Calculated properties

Ti6SnSb (Amm2) by DFT (r2SCAN) => Sn-site Vzz 2.87 ×10²¹ V/m², electric field gradient asymmetry η at the tin nucleus 0.67, Sb-site Vzz 3.67 ×10²¹ V/m², electric field gradient asymmetry η at the antimony nucleus 0.55, unsigned quadrupole coupling constant (QCC) of Sb 48.2 MHz, highest ν_NQR(Sb) 13.7 MHz
Ta2Fe3Si (P63/mmc) by DFT (r2SCAN) => Ta-site Vzz -9.50 ×10²¹ V/m², electric field gradient asymmetry η at the tantalum nucleus 0.00, unsigned quadrupole coupling constant (QCC) of Ta 728 MHz, highest ν_NQR(Ta) 156 MHz, Fe-site Vzz -2.66 ×10²¹ V/m², electric field gradient asymmetry η at the iron nucleus 0.85
PtCuAg (P3m1) by DFT (r2SCAN) => Cu-site Vzz -2.11 ×10²¹ V/m², electric field gradient asymmetry η at the copper nucleus 0.00, unsigned quadrupole coupling constant (QCC) of Cu 11.2 MHz, highest ν_NQR(Cu) 5.60 MHz, Ag-site Vzz -2.43 ×10²¹ V/m², electric field gradient asymmetry η at the silver nucleus 0.00
trigonal LaF3 by DFT (r2SCAN) => La-site Vzz -3.43 ×10²¹ V/m², electric field gradient asymmetry η at the lanthanum nucleus 0.83, unsigned quadrupole coupling constant (QCC) of La 17.1 MHz, highest ν_NQR(La) 3.39 MHz [observed: field gradient asymmetry = 0.82 (for La, by nuclear magnetic resonance, on a powder), quadrupole coupling = 15.9 MHz (for La, for ¹³⁹La, by nuclear magnetic resonance, on a powder)]
rhombohedral ScHf2Ru4Al (R-3m) by DFT (r2SCAN) => Sc-site Vzz 0.51 ×10²¹ V/m², electric field gradient asymmetry η at the scandium nucleus 0.00, unsigned quadrupole coupling constant (QCC) of Sc 2.72 MHz, highest ν_NQR(Sc) 0.582 MHz, Hf-site Vzz 1.25 ×10²¹ V/m², electric field gradient asymmetry η at the hafnium nucleus 0.00
orthorhombic Sr2Au2Al (Fdd2) by DFT (r2SCAN) => Sr-site Vzz -4.68 ×10²¹ V/m², electric field gradient asymmetry η at the strontium nucleus 0.84, unsigned quadrupole coupling constant (QCC) of Sr 34.5 MHz, highest ν_NQR(Sr) 5.40 MHz, Al-site Vzz -1.44 ×10²¹ V/m², electric field gradient asymmetry η at the aluminum nucleus 0.95
HfS (I41md) by DFT (r2SCAN) => Hf-site Vzz 6.29 ×10²¹ V/m², electric field gradient asymmetry η at the hafnium nucleus 0.47, unsigned quadrupole coupling constant (QCC) of Hf 512 MHz, highest ν_NQR(Hf) 107 MHz, S-site Vzz 1.85 ×10²¹ V/m², electric field gradient asymmetry η at the sulfur nucleus 0.60
monoclinic YAgGe2S6 (C2/c) by DFT (r2SCAN) => Ag-site Vzz -13.7 ×10²¹ V/m², electric field gradient asymmetry η at the silver nucleus 0.28, Y-site Vzz -1.61 ×10²¹ V/m², electric field gradient asymmetry η at the yttrium nucleus 0.73, Ge-site Vzz -3.06 ×10²¹ V/m², electric field gradient asymmetry η at the germanium nucleus 0.41
hexagonal Ca3PtSn5 (P-62m) by DFT (r2SCAN) => Ca-site Vzz 0.47 ×10²¹ V/m², electric field gradient asymmetry η at the calcium nucleus 0.03, unsigned quadrupole coupling constant (QCC) of Ca 0.464 MHz, highest ν_NQR(Ca) 0.099 MHz
monoclinic HfGa2Al6 (C2/m) by DFT (r2SCAN) => Hf-site Vzz -13.4 ×10²¹ V/m², electric field gradient asymmetry η at the hafnium nucleus 0.31, unsigned quadrupole coupling constant (QCC) of Hf 1088 MHz, highest ν_NQR(Hf) 231 MHz, Ga-site Vzz 6.14 ×10²¹ V/m², electric field gradient asymmetry η at the gallium nucleus 0.18
trigonal ThMgPd2Ge2 (P-3m1) by DFT (r2SCAN) => Ge-site Vzz 4.93 ×10²¹ V/m², electric field gradient asymmetry η at the germanium nucleus 0.00, unsigned quadrupole coupling constant (QCC) of Ge 23.4 MHz, highest ν_NQR(Ge) 3.90 MHz
monoclinic Cr3Sb(PO4)4 (Pm) by r2SCAN+U => Sb-site Vzz -11.4 ×10²¹ V/m², electric field gradient asymmetry η at the antimony nucleus 0.26, unsigned quadrupole coupling constant (QCC) of Sb 150 MHz, highest ν_NQR(Sb) 44.3 MHz
trigonal Ni3Zn2Al (P-3m1) by DFT (r2SCAN) => Zn-site Vzz -0.20 ×10²¹ V/m², electric field gradient asymmetry η at the zinc nucleus 0.00, unsigned quadrupole coupling constant (QCC) of Zn 0.585 MHz, highest ν_NQR(Zn) 0.175 MHz, Al-site Vzz 0.21 ×10²¹ V/m², electric field gradient asymmetry η at the aluminum nucleus 0.00
orthorhombic LaSi3N5 (P212121) by DFT (r2SCAN) => La-site Vzz 17.6 ×10²¹ V/m², electric field gradient asymmetry η at the lanthanum nucleus 0.39, unsigned quadrupole coupling constant (QCC) of La 87.5 MHz, highest ν_NQR(La) 18.5 MHz
tetragonal La2Zn4Ge3Si (P-4m2) by DFT (r2SCAN) => La-site Vzz 2.55 ×10²¹ V/m², electric field gradient asymmetry η at the lanthanum nucleus 0.23, unsigned quadrupole coupling constant (QCC) of La 12.7 MHz, highest ν_NQR(La) 2.71 MHz, Si-site Vzz -4.37 ×10²¹ V/m², electric field gradient asymmetry η at the silicon nucleus 0.00
rhombohedral Pt6Ga8Al (R-3) by DFT (r2SCAN) => Al-site Vzz 4.39 ×10²¹ V/m², electric field gradient asymmetry η at the aluminum nucleus 0.00, unsigned quadrupole coupling constant (QCC) of Al 15.6 MHz, highest ν_NQR(Al) 4.67 MHz
La4CBiTe (Cmcm) by r2SCAN+rVV10 => C-site Vzz 1.33 ×10²¹ V/m², electric field gradient asymmetry η at the carbon nucleus 0.28, Bi-site Vzz -8.89 ×10²¹ V/m², electric field gradient asymmetry η at the bismuth nucleus 0.29, unsigned quadrupole coupling constant (QCC) of Bi 90.7 MHz, highest ν_NQR(Bi) 15.0 MHz
trigonal Ca3Ni2Zn2P4 (P-3m1) by DFT (r2SCAN) => Zn-site Vzz 2.92 ×10²¹ V/m², electric field gradient asymmetry η at the zinc nucleus 0.00, unsigned quadrupole coupling constant (QCC) of Zn 8.61 MHz, highest ν_NQR(Zn) 2.58 MHz
C14H9Cl2NO (P21) by r2SCAN+rVV10 => O-site Vzz -14.4 ×10²¹ V/m², electric field gradient asymmetry η at the oxygen nucleus 0.11, unsigned quadrupole coupling constant (QCC) of O 8.89 MHz, highest ν_NQR(O) 2.66 MHz, N-site Vzz -8.63 ×10²¹ V/m², electric field gradient asymmetry η at the nitrogen nucleus 0.18
KMn2Cr3Te8 (C2/m) by r2SCAN+rVV10 => K-site Vzz 1.06 ×10²¹ V/m², electric field gradient asymmetry η at the potassium nucleus 0.40, unsigned quadrupole coupling constant (QCC) of K 1.54 MHz, highest ν_NQR(K) 0.792 MHz, Mn-site Vzz -1.38 ×10²¹ V/m², electric field gradient asymmetry η at the manganese nucleus 0.38
cubic Ni6Ge2H (Fm-3m) by DFT (r2SCAN) => Ni-site Vzz -3.31 ×10²¹ V/m², electric field gradient asymmetry η at the nickel nucleus 0.00, unsigned quadrupole coupling constant (QCC) of Ni 13.0 MHz, highest ν_NQR(Ni) 6.49 MHz, Ge-site Vzz 0.00 ×10²¹ V/m², H-site Vzz 0.00 ×10²¹ V/m²
Y3ZnGa3Ge2 (P-62m) by DFT (r2SCAN) => Ga-site Vzz -3.62 ×10²¹ V/m², electric field gradient asymmetry η at the gallium nucleus 0.44, unsigned quadrupole coupling constant (QCC) of Ga 15.0 MHz, highest ν_NQR(Ga) 7.73 MHz, Ge-site Vzz -11.0 ×10²¹ V/m², electric field gradient asymmetry η at the germanium nucleus 0.00
Sc4C3 (I-43d) by DFT (r2SCAN) => Sc-site Vzz 1.50 ×10²¹ V/m², electric field gradient asymmetry η at the scandium nucleus 0.00, unsigned quadrupole coupling constant (QCC) of Sc 7.97 MHz, highest ν_NQR(Sc) 1.71 MHz, C-site Vzz 2.20 ×10²¹ V/m², electric field gradient asymmetry η at the carbon nucleus 0.00
Sr2HfS4 (P21/m) by r2SCAN+rVV10 => Hf-site Vzz 13.8 ×10²¹ V/m², electric field gradient asymmetry η at the hafnium nucleus 0.46, unsigned quadrupole coupling constant (QCC) of Hf 1129 MHz, highest ν_NQR(Hf) 236 MHz
CrV3S6 (P6322) by DFT (r2SCAN) => Cr-site Vzz -1.97 ×10²¹ V/m², electric field gradient asymmetry η at the chromium nucleus 0.00, unsigned quadrupole coupling constant (QCC) of Cr 7.16 MHz, highest ν_NQR(Cr) 3.58 MHz, S-site Vzz 2.94 ×10²¹ V/m², electric field gradient asymmetry η at the sulfur nucleus 0.50
orthorhombic Sc2ZrNiAu2Al3 (Amm2) by DFT (r2SCAN) => Sc-site Vzz -1.70 ×10²¹ V/m², electric field gradient asymmetry η at the scandium nucleus 0.62, unsigned quadrupole coupling constant (QCC) of Sc 9.04 MHz, highest ν_NQR(Sc) 1.86 MHz, Zr-site Vzz 2.46 ×10²¹ V/m², electric field gradient asymmetry η at the zirconium nucleus 0.98
Tc2O3Br4 (C2/m) by r2SCAN+rVV10 => Tc-site Vzz -14.1 ×10²¹ V/m², electric field gradient asymmetry η at the technetium nucleus 0.48, unsigned quadrupole coupling constant (QCC) of Tc 43.8 MHz, highest ν_NQR(Tc) 7.17 MHz
tetragonal Ba2IrNSe (P4/mmm) by r2SCAN+rVV10 => Ba-site Vzz -12.7 ×10²¹ V/m², electric field gradient asymmetry η at the barium nucleus 0.99, unsigned quadrupole coupling constant (QCC) of Ba 72.5 MHz, highest ν_NQR(Ba) 41.8 MHz, N-site Vzz -4.57 ×10²¹ V/m², electric field gradient asymmetry η at the nitrogen nucleus 0.00
orthorhombic MnP (Pnma) by DFT (r2SCAN) => Mn-site Vzz 3.41 ×10²¹ V/m², electric field gradient asymmetry η at the manganese nucleus 0.56, unsigned quadrupole coupling constant (QCC) of Mn 27.2 MHz, highest ν_NQR(Mn) 7.74 MHz, P-site Vzz -4.31 ×10²¹ V/m², electric field gradient asymmetry η at the phosphorus nucleus 0.85
monoclinic BaMn(PO4)2 (C2/m) by r2SCAN+U => Ba-site Vzz -11.9 ×10²¹ V/m², electric field gradient asymmetry η at the barium nucleus 0.24, unsigned quadrupole coupling constant (QCC) of Ba 68.2 MHz, highest ν_NQR(Ba) 34.4 MHz, Mn-site Vzz -2.38 ×10²¹ V/m², electric field gradient asymmetry η at the manganese nucleus 0.21
monoclinic SiTe2 (P21/c) by r2SCAN+rVV10 => Si-site Vzz 0.62 ×10²¹ V/m², electric field gradient asymmetry η at the silicon nucleus 0.18
triclinic C12H14IN6O2S (P-1) by r2SCAN+rVV10 => S-site Vzz 3.64 ×10²¹ V/m², electric field gradient asymmetry η at the sulfur nucleus 0.70, unsigned quadrupole coupling constant (QCC) of S 6.10 MHz, highest ν_NQR(S) 3.29 MHz, I-site Vzz -4.31 ×10²¹ V/m², electric field gradient asymmetry η at the iodine nucleus 0.90